Calculated properties

| crystal | symmetry | system | functional | remark | result | experimental value |
|---|---|---|---|---|---|---|
| ScAlCS | Pmm2 | neutral Sc vacancy, 32-atom cell, from the pure elements | PBEsol | doubtful: it includes the strain energy of another functional's geometry | ΔE_f 6.11 eV | - |
| LaIr2 | Fd-3m | neutral La vacancy, 24-atom cell | LDA | doubtful: the average over energy may be far from the value at the Fermi level itself, and can even change the other way | electronic DOS in a window of about ±0.4 eV centered on the Fermi energy 0.772 states/eV per atom | - |
| CdMnTe₂ | P3̄m1, No. 164 | (112̄0) slab, thickness t = 8.1 Å | LDA | - | electron work function 5.06 eV | - |
| Co₂NiAl₃ | P3̄m1, No. 164 | Co_Al⁰ defect (next to 6 Co and 2 Ni), 36 atoms per supercell | r2SCAN+rVV10 | doubtful | total spin magnetic moment of the cell 13.05 μ_B | - |
| Hf4AlNbC6 | C2 | - | PBE | - | density 10.48 g cm⁻³; average nearest-neighbor distance 2.265 Å; a-axis length 5.590 Å; lattice parameter b 9.711 Å; cell length c 5.603 Å; conventional unit-cell parameter β 109.3 ° | - |
| ordered AlP₀.₂₅As₀.₅Sb₀.₂₅ | P4̄2m, No. 111 | - | PET-OMat-S (machine-learned potential) | - | polycrystalline shear modulus in the Voigt-Reuss-Hill approximation 36.47 GPa; VRH Young's modulus 91.97 GPa; elastic stiffness constant C11 96.97 GPa; elastic stiffness constant C12 46.89 GPa; elastic stiffness constant C13 47.81 GPa; elastic stiffness constant C33 98.01 GPa | - |
| CuPt-ordered Ga₀.₅In₀.₅As | R3m, No. 160 | (112̄0) slab, thickness t = 6.2 Å | LDA | - | IP 5.21 eV | - |
| B2 HfCo | Pm3̄m, No. 221 | (110) slab, thickness t = 6.6 Å | PBEsol | not the ground state | E_surf 1.93 J/m² | - |
| InAl₂SbAs₂ | Imm2, No. 44 | (100) slab, thickness t = 6.3 Å | LDA | - | E_surf 0.76 J/m² | - |
| NbSnS₄ | P3̄m1, No. 164 | Ga_Sn defect, substituted fraction x = 1/4 | r2SCAN+D3(BJ) | - | a-axis length 3.496 Å; cell length c 11.51 Å; average bond length at the dopant site (6 nearest neighbors) 2.448 Å; volume change per atom -3.590 % | - |
| TeSe₅ | P1, No. 1 | - | PBE | - | calculated largest energy gap near the Fermi level 0.312 eV; calculated occupied-unoccupied gap 0.312 eV | - |
| Al₂InGa₃P₆ | Cm, No. 8 | - | PET-MAD-S 1.6 (machine-learned potential) | - | formation enthalpy -0.38 eV/atom | - |
| Ga₃AsSb₂ | I4̄m2, No. 119 | (100) slab, thickness t = 6.3 Å | AM05 | doubtful | electron work function 4.47 eV | - |
| MnZn3 | P63/mmc | - | PBE | - | net spin moment 0.79 μ_B/atom | - |
| ordered PtSe₀.₂₅S₀.₇₅Te | - | freestanding sheet | PBEsol | doubtful | electron affinity 5.16 eV | - |
| rock salt zirconium monocarbide | - | - | r2SCAN | - | electronic DOS in a window of about ±0.2 eV centered on the Fermi energy 0.134 states/eV per atom | - |
| D023 zirconium trialuminide | - | V_Al⁰ defect (site 1 of 3), 40 atoms per supercell | PBEsol | - | mean outward relaxation of the nearest neighbours around the defect -0.029 Å; largest displacement magnitude among host-lattice atoms 0.081 Å | - |
| hexagonal lutetium disilicide | - | (112̄0) slab, thickness t = 10.2 Å | PBE | - | electron work function 3.86 eV | - |
| epsilon-Cu3Sb | Pmmn | (100) surface, 6.4 Å film | PW91 | doubtful: it includes the strain energy of another functional's geometry | E_surf 0.88 J/m² | - |
| CaGa | Cmcm, No. 63 | (100) slab, thickness t = 7.9 Å | PBEsol | - | E_surf 0.81 J/m² | - |
| Ag (elemental silver) | Fm3̄m, No. 225 | (001) slab, thickness t = 10.4 Å | PBE | - | calculated VBM–CBM gap 0.00 eV | bulk Ag (Fm-3m): band gap 0 eV (a metal, no gap) |
| Zr₂AlC MAX phase | - | Zr_Al⁰ defect, 32 atoms per supercell | r2SCAN | - | mean outward relaxation of the nearest neighbours around the defect 0.019 Å; largest displacement magnitude among host-lattice atoms 0.149 Å | - |
| Pb₃S₂Se | Immm, No. 71 | - | MACE-MPA-0 (machine-learned potential) | - | cell volume per atom 28.3 A^3/atom | - |
| Zr₂Ni | I4/mcm, No. 140 | Cu_Ni defect, +1.2% equibiaxial strain parallel to (001), Cu doping level 12.5% | PBE | - | electronic DOS in a window of about ±0.4 eV centered on the Fermi energy 1.069 states/eV per atom | - |